Calculated properties

LiNbO3-type MgTiO3 (R3c) by rigid-ion Morse (force field) → elastic constant C44 97.96 GPa, Poisson's ratio (Hill average) 0.274, longitudinal speed of sound in a polycrystal 9.266 km/s, transverse speed of sound in a polycrystal 5.170 km/s, elastic Debye temperature 788.1 K [measured: MgTiO3 (R-3): Debye temperature = 687 K (from elastic constants, from the density and sound velocities measured by Liebermann); MgTiO3 (ilmenite structure, R-3): longitudinal speed of sound = 8.38 km/s (polycrystal), transverse speed of sound = 4.49 km/s (polycrystal)]
ordered Ba$_{0.75}$Ca$_{0.25}$Te (P2/c) by SCAN (remark: doubtful: it includes the strain energy of another functional's geometry) → formation energy -1.96 eV per atom
(100)-oriented distrontium cerate surface (Pbam), 12.1 Å thick film by GGA-PBEsol → electron affinity 2.95 eV
strontium niobium oxide (SrNbO$_3$) (R$\bar{3}$c) by r²SCAN (remark: doubtful) → density of states within about 0.4 eV of the Fermi level 0.297 states/eV per atom
cobalt silicide (Co$_2$Si$_3$), slab model of the (0001) surface, t ≈ 9 Å, outermost Si atoms replaced with Ge by r²SCAN-L → density of states within about 0.2 eV of the Fermi level 0.719 states/eV per atom
vanadium aluminum carbide (V$_3$Al$_2$C) (P4$_1$32), lead-on-aluminum substitution, 1 of 8 replaced by r²SCAN → lattice constant a 6.695 Å, mean distance from the doped site to its 12 nearest neighbours 2.788 Å, change in volume per atom 2.518 %
Ti$_2$Ir$_3$Sn$_2$ intermetallic (R3m), (11$\bar{2}$0) face, 11.0 Å thick film by r²SCAN+SOC (remark: doubtful: it includes the strain energy of another functional's geometry) → surface energy 1.39 J/m²
zirconium tin molybdenum selenide (Zr$_2$Sn$_3$MoSe$_{12}$) (P312) by HSE (remark: doubtful: it includes the strain energy of another functional's geometry) → energy of mixing from ZrSn2Se6 and ZrMo2Se6 in the P-31c structure 28.34 meV/atom
Al$_3$Ga$_3$AsSb$_5$ (P3m1) by r²SCAN → lattice constant a 4.300 Å, lattice constant c 21.04 Å
Ca$_2$Cu$_3$Al intermetallic (P6$_3$/mmc) by LDA (remark: doubtful: it includes the strain energy of another functional's geometry) → formation energy -0.19 eV per atom
palladium platinum nickel telluride (PdPtNiTe$_6$) (P312) by vdW-DF-cx → density of states within about 0.4 eV of the Fermi level 0.490 states/eV per atom
zirconium titanium palladium oxide (ZrTi$_2$PdO) (I4/mcm) by GGA-PBEsol → density of states within about 0.4 eV of the Fermi level 0.804 states/eV per atom
Ti$_2$NiAl intermetallic (I4/mmm), (100) face, 6.2 Å thick film by optPBE-vdW → density of states within about 0.2 eV of the Fermi level 1.277 states/eV per atom
Mn4C (Pm-3m) by PBEsol+DMFT → largest lasting moment of a d shell in the paramagnet 3.796 μB, largest instantaneous moment of a d shell 3.916 μB
MgZrAu$_6$ intermetallic (C2/m), tantalum-on-zirconium substitution, 1 of 4 replaced by LDA → density of states within about 0.4 eV of the Fermi level 0.361 states/eV per atom
(110)-oriented ordered Sr$_{1.5}$Ca$_{0.5}$Zn surface (P4/mmm), 5.5 Å thick film by optB88-vdW → work function 1.26 eV
lanthanum magnesium silicide (La$_2$Mg$_5$Si$_3$) (P4mm) by MACE-MPA-0 (machine-learned potential) → volume 22.8 Å³ per atom
rubidium zinc indium arsenide (RbZnInAs$_2$) (C2/m), (100) face, 13.5 Å thick film by HSE → electron affinity 3.10 eV
D019 Co$_3$Mo (P6$_3$/mmc), yttrium-on-molybdenum substitution, 1 of 6 replaced by GGA-PBEsol → lattice constant a 5.082 Å, lattice constant c 4.069 Å, mean distance from the doped site to its 12 nearest neighbours 2.617 Å, change in volume per atom 2.678 %
Cs$_2$SeF$_2$Cl$_4$ (I4/mmm), aluminum-on-selenium substitution, 1 of 4 replaced by r²SCAN (remark: doubtful: the moment doesn't fit the electron count, so bands are partly filled on this k-mesh) → net spin moment of the cell 0.758 μB, largest spin moment on one atom 0.064 μB
6H-zinc sulfide (P6$_3$mc) by PBE0 → theoretical widest gap near the Fermi level 4.012 eV, theoretical gap between filled and empty levels 4.012 eV [measured: band gap = 3.84 eV (6H)]
SrNiAl2 (R3m), (11-20) surface, 10.5 Å film by HSE (remark: doubtful: it includes the strain energy of another functional's geometry) → surface energy 1.00 J/m²
strontium indium tin oxide (SrIn$_2$SnO$_6$), slab model of the (11$\bar{2}$0) surface, ~11 Å thick, indexed on the ordered crystal's axes, outermost O replaced by Se by HSEsol → theoretical smallest direct gap 2.540 eV
strontium silver copper antimonide (SrAgCu$_2$Sb$_2$) (P$\bar{3}$m1), (10$\bar{1}$0) face, 15.2 Å thick film by HISS (remark: doubtful: it includes the strain energy of another functional's geometry) → surface energy 0.73 J/m²